First-principles data

At the PBE+D3(BJ) level, CdSnO2 [P2_1/m, no. 11] shows a mean atomic volume of 17 Å^3/atom.
According to SCAN, AuInAl [F-43m, no. 216] has a mean atomic volume of 20 Å^3/atom.
At the PET-OMAD-S (machine-learned potential) level, delafossite CuInO2 [R-3m] (+2.25% biaxial strain in the (11-20) plane) shows an energy difference ΔE with respect to the unstrained lattice of 10.53 meV per atom and a mean in-plane normal stress in the tension-positive convention of 5.459 GPa.
According to DFT (PBE), ordered In0.25Ga0.5Al0.25P [Pm, no. 6] ((010) biaxial strain, ε = +1.5%) has an a of 6.983 Å, a lattice constant b of 3.939 Å, a c-axis lattice parameter of 6.993 Å, a ρ_calc of 3.709 g/cm³, a mean nearest-neighbor separation of 2.421 Å and a minimum first-shell distance around Al of 2.384 Å.
According to GW (G₀W₀@PBE), C [Fd-3m] (+3.6% biaxial strain in the (001) plane, other dimensions held) has a theoretical direct gap Eg,dir of 6.533 eV. As measured, unstrained C (Fd-3m) has a smallest direct gap of 7.3 eV (ultraviolet reflectance with Kramers-Kronig analysis).
According to rSCAN, ordered Na3OBr0.5I0.5 [P4/mmm, no. 123] (+1% (100) biaxial strain, out-of-plane dimension fixed) has a theoretical band gap of 2.4 eV.
At the DFT (PBEsol) level, Zr4MoN5 [R-3m] (on the lattice of Ti4MoN5) shows a mean nearest-neighbor separation of 2.102 Å and a mean bond length between the Zr site and its 6 nearest neighbours of 2.124 Å.
According to PBE+D3(BJ), SnPtSe4 [P-3m1] has a ΔEf of -0.4 eV/atom.
At the mBJ level, ordered InAl0.5Ga0.5Se3 [P1, no. 1] (with the lattice vectors of In2AlGaS6) shows a hole effective mass (harmonic mean over directions) of 0.488 m0.
At the GFN1-xTB (tight binding) level, ordered Mo0.75W0.25S2 [P-6m2, no. 187] (remark: doubtful: it relaxed to a cell whose proportions differ from the given one's by over 8%) shows a theoretical direct gap Eg,dir of 0.899 eV.
At the r2SCAN meta-GGA level, MgZr3 [Pm-3m, no. 221] shows a density of states within about 0.2 eV of the Fermi energy of 1.050 states/eV per atom and an average Fermi velocity of 2.299 10⁵ m/s.
At the DFT (PBE) level, w-BN [P63mc] (-0.8% uniaxial strain along [11-20]) shows an energy difference ΔE with respect to the unstrained lattice of 1.116 meV per atom and a uniaxial stress σ (positive in tension) of -7.391 GPa.
At the PET-OMAD-S (machine-learned potential) level, In3GaAl2N6 [Cm, no. 8] shows a ΔEf of -0.5 eV/atom.
According to DFT-LDA, Ni3AgBi [P-6m2, no. 187] (remark: without LO-TO splitting) has a highest optical phonon frequency at Γ of 286 cm⁻¹.
According to DFT (PBEsol), ZrPtSi2 [Pmc2_1, no. 26] (ε_[010] = -1%, uniaxial) has a maximum first-shell bond length around silicon of 3.067 Å and an average Poisson strain of 0.481 %.
According to r2SCAN meta-GGA, KRbAu2 [Fm-3m] (-2.4% biaxial strain in the (001) plane) has a lowest ω_opt(Γ) (< 0 if imaginary) of 35.18 cm⁻¹.
According to SevenNet-0+D3(BJ) (machine-learned potential), KNa4AgSb2 [R-3m] has an elastic tensor component C44 of 2.72 GPa, a Hill-averaged Poisson ratio of 0.391, a speed of sound (longitudinal, polycrystalline) of 2.837 km/s, a speed of sound (shear waves, polycrystal) of 1.200 km/s and a Debye temperature derived from elastic moduli of 133.9 K.
According to SCAN, Li2ZrF6 [P-31m] (+1% biaxial strain in the (0001) plane) has an energy difference ΔE with respect to the unstrained lattice of -0.298 meV per atom and a mean in-plane normal stress in the tension-positive convention of 1.000 GPa.
At the optB88-vdW level, PtMn [P4/mmm] (-0.5% biaxial strain in the (110) plane) (remark: not the ground state) shows a net magnetic moment μ of 2.2 μB/atom.
According to PET-OMat-S (machine-learned potential), shandite (Ni3Pb2S2) ((0001) biaxial strain, ε = +1%) has an energy difference ΔE with respect to the unstrained lattice of 1.066 meV per atom and a mean in-plane normal stress in the tension-positive convention of 0.933 GPa.
At the WC level, ordered Ge0.25Si0.75O2 [P321, no. 150] (ordered, space group P321, 50% unlike pairs) (remark: doubtful: it includes the strain energy of another functional's geometry) shows a ΔEf of -2.4 eV/atom.
According to vdW-DF-cx, ordered HgTe0.5S0.5 [R-3m, no. 166] (remark: doubtful) has an average Fermi velocity of 6.856 10⁵ m/s.
According to DFT (PBE), W4Ag [I4/m, no. 87] has a ρ_calc of 17.00 g/cm³, a mean nearest-neighbor separation of 2.746 Å, an a of 7.170 Å, a c-axis lattice parameter of 3.205 Å and a mean bond length between the Ag site and its 8 nearest neighbours of 2.854 Å.
At the MACE-MPA-0+D3(BJ) (machine-learned potential) level, wurtzite copper(I) chloride [P6_3mc, no. 186] shows a mean atomic volume of 19 Å^3/atom. Measurements on CuCl (P63mc) find a volume of 21.25 Å³/atom (diffraction).
According to DFT (PBEsol), Mg4MnO5 [I4/mmm, no. 139] ((001) biaxial strain, ε = -2%) has an a of 2.935 Å, a c-axis lattice parameter of 21.75 Å, a ρ_calc of 4.117 g/cm³, a mean nearest-neighbor separation of 2.075 Å, a minimum first-shell distance around Mn of 2.075 Å and a maximum first-shell bond length around manganese of 2.258 Å.
At the DFT (PBE) level, ordered W0.5Mo0.5O3 [Cmm2, no. 35] (ε_[100] = +2%, uniaxial) shows an energy difference ΔE with respect to the unstrained lattice of 2.048 meV per atom and a uniaxial stress σ (positive in tension) of 2.254 GPa.
According to DFT (PBE), CdMnO2 [Pmmm, no. 47] has a density of states within about 0.4 eV of the Fermi energy of 0.060 states/eV per atom and a largest single-site spin moment (m_max) of 4.209 μ_B.
According to DFT (PBEsol), NbMn [Cmmm, no. 65] (with the lattice vectors of WMn) has a density of states within about 0.2 eV of the Fermi energy of 1.152 states/eV per atom, an average Fermi velocity of 3.809 10⁵ m/s, a spin polarization around the Fermi energy of 36.60 % and a largest single-site spin moment (m_max) of 0.569 μ_B.
At the DFT (PBE) level, ordered In0.5Al0.5Sb [P-4m2, no. 115] shows a lowest ω_opt(Γ) (< 0 if imaginary) of 52.63 cm⁻¹.
At the MACE-MPA-0 (machine-learned potential) level, Ge3N4 [I-43d] shows a lowest ω_opt(Γ) (< 0 if imaginary) of 143.4 cm⁻¹.
According to SevenNet-0+D3(BJ) (machine-learned potential), Rh2O3 (rhodium(III) oxide) [R-3c, no. 167] ((0001) biaxial strain, ε = -0.8%) (remark: without LO-TO splitting) has a highest optical phonon frequency at Γ of 525 cm⁻¹.
At the DFT (PBEsol) level, ordered Ta0.5Nb0.5C [P-6, no. 174] shows a ΔEf of -0.1 eV/atom.